GeSn5C2 in P3m1 by r²SCAN → cell volume per atom 22.8 Å³/atom
AlPSiS in P3m1 by HSE06+D3(BJ) → conduction-band effective mass 0.45 m0
intermetallic CaZn3Ga in I4mm by GGA-PBEsol → electrical resistivity at 300 K 12.2 micro-ohm cm
intermetallic FeRuGa6 in Pmn2_1 by PBEsol+DMFT → calculated energy gap 0.31 eV
TaNb2N3 (tantalum niobium nitride) in P31m by r²SCAN → N(E) within ~0.4 eV of EF 0.295 states/eV per atom
Ba4RhAsBrCl in P2/m, +2% uniaxial strain along [010] by r2SCAN+D3(BJ) (remark: doubtful) → mean high-frequency relative permittivity 6.472, orientationally averaged refractive index in the long-wavelength limit 2.544
Sn3PbS3Se in Cm by GGA-PBEsol → θD from elastic constants 254.7 K
NaICl2 in P63/mmc by GGA-PBEsol (remark: without LO-TO splitting) → top zone-centre optical mode 291 cm^-1
rock-salt SnSe in Fm-3m, -3% uniaxial strain along [111] by GGA-PBEsol → length of lattice vector a 5.925 angstrom, mass per unit volume 6.320 g/cm3, mean NN distance 2.962 angstrom, minimum first-shell distance around Se 2.962 angstrom, maximum first-shell Se–neighbour separation r_max 2.962 angstrom, average transverse strain 1.080 % [measured: unstrained SnSe (halite, Fm-3m): a = 6.02 Å (298 K); unstrained SnSe (orthorhombic, Pnma): density 6.19 g/cm³]
ZnO (zinc oxide) in F-43m by r2SCAN+D3(BJ) → cell volume per atom 11.8 Å³/atom [measured: ZnO (P63mc): volume 11.80 Å³/atom (diffraction)]
intermetallic MgNb2Rh3 in P4/mmm by r2SCAN+rVV10 (remark: doubtful: the average over energy may be far from the value at the Fermi level itself, and can even change the other way) → N(E) within ~0.2 eV of EF 0.826 states/eV per atom
omega-titanium, uniaxial [1-100] strain of +2.4%, laterally clamped by PET-MAD-S 1.6 (machine-learned potential) → softest optical mode frequency at q = 0 (negative if unstable) 142.5 cm^-1
Ta2WN3 (tantalum tungsten nitride) in P-62c by HSE06 → elastic tensor component C33 660.5 GPa, elastic tensor component C44 176.2 GPa, VRH Poisson's ratio 0.305, longitudinal acoustic velocity (polycrystalline average) 6.104 km/s, vt (polycrystal) 3.235 km/s, θD from elastic constants 482.9 K
monoclinic aluminum niobate by GGA-PBEsol → cell volume per atom 11.7 Å³/atom
rhombohedral antimony in R-3m, +0.5% isotropic strain within the (11-20) plane by r2SCAN+D3(BJ)-ATM (remark: doubtful: the k-mesh, or the interpolation on it, may be too coarse) → N(E) within ~0.2 eV of EF 0.052 states/eV per atom
intermetallic WGa2 in R-3m by HSE06 → cell volume per atom 16.5 Å³/atom
SiN2 in Pa-3, uniaxial strain ∥ [110]: +0.5% by HSE06 → calculated energy gap 6.70 eV
ordered CsYMg0.5Zn0.5Se3 in Amm2 by r²SCAN → cell volume per atom 31.2 Å³/atom
K2HfH6 (potassium hafnium hydride) in P-62m by GGA-PBEsol → E_form -0.39 eV per atom
ordered Cd0.25Zn0.75Se in P-4m2, +1.5% isotropic strain within the (110) plane by r²SCAN → strain energy Es 2.307 meV/atom, mean biaxial stress (tension positive) 1.005 GPa
intermetallic AlLa2Y in P4mm by TPSS → N(E) within ~0.2 eV of EF 1.126 states/eV per atom, average band velocity magnitude at EF 2.714 10⁵ m/s
InSbO2 in P6_3/mmc by GGA-PBEsol → softest optical mode frequency at q = 0 (negative if unstable) 40.03 cm^-1
ZrSn3S8 (zirconium tin sulfide) in R-3m by PET-MAD-S 1.6 (machine-learned potential) (remark: without LO-TO splitting) → top zone-centre optical mode 332 cm^-1
Y2SeH4 in R-3m by GGA-PBEsol → bulk modulus B 89 GPa